DFT results

[HSE06] anatase TiO2 (I41/amd), +0.8% uniaxial strain along [001]: calculated smallest direct gap = 4.037 eV, energy relative to the unstrained cell = 0.214 meV/atom, uniaxial stress, positive in tension = 1.039 GPa; vs measured: unstrained TiO2 (anatase, I41/amd): smallest direct gap 3.98 eV (experiment quoted from earlier work)
[HSE06] Ba2CaO3 (C2/c): calculated smallest direct gap = 4.550 eV